When rhombohedral Co2AuSn4 [R-3m] (at 5 gigapascals) is calculated with DFT-LDA, the density of states N(E) averaged over approximately EF ± 0.2 eV is 0.488 states/eV per atom.
We ran GGA-PBEsol on tetragonal TiO2 [P41212] and found that its cell volume per atom is 24.2 A^3/atom. In the lab, TiO2 (P42/mnm) shows a volume of 10.39 Å³/atom (300 K, diffraction).
We ran r²SCAN on monoclinic Sc5HfN5 [C2/m] (at 3 gigapascals) and found that its cell volume per atom is 12.3 A^3/atom.
We ran HSE on orthorhombic ScRhSn [Pnma] and found that its computed VBM–CBM gap is 0.00 eV.
We ran SevenNet-0 (machine-learned potential) on rhombohedral MgHf2C [R3m] and found that its elastic stiffness c44 is 18.63 GPa and its νH is 0.336.
When cubic Zr4IrRh3As4 [P-43m] is calculated with DFT-LDA, the computed Eg (direct) is 1.225 eV.
When tetragonal InSe [I4/mmm] is calculated with PET-MAD-S 1.6 (machine-learned potential), the cell volume per atom is 24.8 A^3/atom.
When AsPO4 [I41/a] (at 6 GPa) is calculated with GGA-PBEsol, the cell volume per atom is 9.6 A^3/atom. Experiment gives AsPO4 (Pnma) at ambient pressure a volume of 12.71 Å³/atom (diffraction).
We ran r2SCAN+D3(BJ)-ATM on AgSbS16F6 [C2/c] and found that its cell volume per atom is 21.6 A^3/atom. In experiments on it, the volume is 21.92 Å³/atom (diffraction).
We ran HSE on Mg4La4CdHg3In4 [P-43m] (on the lattice of Mg4La4Zn3CdIn4) and found that its K0 is 62 GPa.
We ran evGW0@r2SCAN on cubic KCdF3 [Pm-3m] and found that its computed Eg (direct) is 8.755 eV and its median of the optical transition energies is 18.14 eV.
When chalcopyrite ZnGeAs2 [I-42d] ((100) plane strained biaxially by +3%) is calculated with AM05, the computed VBM–CBM gap is 0.00 eV. Measurements on unstrained ZnGeAs2 (I-42d) find a band gap of 1.16 eV (thermal gap, extrapolated to 0 K, conductivity).
We ran PET-OMat-S (machine-learned potential) on monoclinic Ti3Se5 [C2/c] (uniaxial [010] strain of +3.6%) and found that its strain energy per atom is 8.009 meV atom⁻¹ and its uniaxial stress (+ tensile, − compressive) is 3.423 GPa.
When trigonal ordered AgCl0.5I0.5 [P3m1] is calculated with GFN1-xTB (tight binding), the minimum optical phonon frequency ω_min at the Γ point (imaginary modes negative) is 28.22 1/cm.
We ran DFT-LDA on monoclinic Y3Sc3AsS5 [Cm] (remark: doubtful: it includes the strain energy of another functional's geometry) and found that its E_form is -2.18 eV atom⁻¹.
When orthorhombic LaNi2Ge [Cmcm] ((001)-plane biaxial strain: +1.6%, cell clamped out of plane) is calculated with CHGNet 0.3.0 (machine-learned potential), the strain energy per atom is 5.133 meV atom⁻¹ and the mean in-plane stress (negative in compression) is 2.905 GPa.
We ran r2SCAN+D3(BJ) on hexagonal ordered AlTe0.5Se0.5 [P63mc] and found that its hole effective mass mh* harmonically averaged over directions is 0.436 mₑ.
We ran GGA-PBEsol on LaPdO4 [P-1] and found that its ρ_calc is 6.217 g/cm3, its nearest-neighbor distance averaged over all atoms is 1.845 Å, its lattice constant a is 3.923 Å, its cell length b is 3.981 Å, its c lattice constant is 6.071 Å and its mean Pd-site bond distance (CN = 4) is 1.959 Å.
When monoclinic CI3F3Ge [C2/m] is calculated with r2SCAN+D3(BJ), the electron band mass is 1.16 mₑ.
When trigonal TaSn3S2Se6 [P3m1] (at 4.5 gigapascals) is calculated with mBEEF, the density of states N(E) averaged over approximately EF ± 0.4 eV is 0.173 states/eV per atom.
We ran HSE on rhombohedral LuSF [R-3m] (+3.38% shear deformation between [0001] and [11-20]) and found that its computed VBM–CBM gap is 3.34 eV.
We ran r²SCAN on cubic Fe [Fm-3m] (moments aligned ↑↑↓↓) and found that its density of states N(E) averaged over approximately EF ± 0.4 eV is 1.116 states/eV per atom and its largest local spin magnetic moment μ_spin is 2.481 μ_B. Experiment gives Fe (γ, Fm-3m) an ordered moment of 0.7 μB (for Fe, neutron diffraction).
When cubic PuCo2 [Fd-3m] is calculated with PBEsol+SOC (remark: doubtful), the density of states N(E) averaged over approximately EF ± 0.2 eV is 3.187 states/eV per atom and the largest local spin magnetic moment μ_spin is 0.004 μ_B.
We ran RPA@r2SCAN on NbRu2Al [Fm-3m] and found that its E_form is -0.69 eV atom⁻¹.